Simulation summary

Compound	Symmetry	Theory	Volume [Å³/atom]	measured
ScZnAlO4	R3m	SevenNet-l3i5 (machine-learned potential)	11	-
In4AsPO10	P1	PBE	14	-
Ta2NbWO6	Cm	PBEsol	11	-
T′-La2CuO4	I4/mmm	PBEsol	14	La2CuO4 (Cmce): volume 13.58 Å³/atom (diffraction)
Mg3ZnSe3S	Amm2, orthorhombic	PBEsol	20	-
B4AlSb2As3	Imm2, orthorhombic	PBE	18	-
LiAg3I4	P-43m, cubic	GFN1-xTB (tight binding)	34	-
Hf3TiO8	I-42m, tetragonal	SevenNet-0 (machine-learned potential)	11	-
Sr2ZrTiO6	I4/m, tetragonal	MACE-MPA-0 (machine-learned potential)	13	-
HfSiN2O	Cc, monoclinic	MACE-MPA-0 (machine-learned potential)	15	-
Cu2Ag3Al	P2/m, monoclinic	PBE	15	-
MnP-type NiGe	-	WC	13	volume 13.40 Å³/atom (diffraction)